Computed values

Task: estimate the DFT-LDA result for anatase-type stannic oxide in No. 141.
Answer: volume 13.5 Å³/atom
In the lab, SnO2 (P42/mnm) shows a volume of 11.97 Å³/atom (diffraction).

Q: What does HSE give for gallia (Ga2O3) in No. 206 (3 GPa)?
A: The calculated smallest direct gap is 4.570 eV.
Measurements on Ga2O3 (β, C2/m) at ambient pressure find a smallest direct gap of 4.9 eV (ARPES).

Task: estimate the r2SCAN+D3(BJ)-ATM result for HfO3Zn in No. 161 (with the lattice vectors of ZnGeO3).
Answer: lowest optical phonon at the zone centre (negative if imaginary) 135.5 cm⁻¹, mean electronic relative permittivity 4.431, long-wavelength refractive index (mean over directions) 2.105 and birefringence (extraordinary less ordinary index) -0.085

Q: What does HSE give for CdNi4Pd2Zn5 in No. 139?
A: The density of states within about 0.4 eV of the Fermi level is 0.258 states/eV per atom and the energy of mixing from PdNi2Zn3 and PdNi2Cd3 in the P4/mmm structure is 19.07 meV/atom.

Q: What does WC give for indium bismuthide (InBi) in No. 129 (+2.4% biaxial strain in (001), no Poisson relaxation)?
A: The mean Fermi velocity is 6.275 10⁵ m/s.

Task: estimate the HSE result for Cu4Sn2S2TeSe3 in P1.
Answer: hole mass (harmonic mean over directions) 0.285 m_e and energy of mixing from Cu2SnSSe2 and Cu2SnSTe2 in the Cmc21 structure 5.430 meV/atom

Q: What does WC give for AgBiCa in No. 186?
A: The lowest optical phonon at the zone centre (negative if imaginary) is 58.59 cm⁻¹.

Task: estimate the GGA-PBEsol result for TeY2Zn2 in No. 187.
Answer: bulk modulus 70 GPa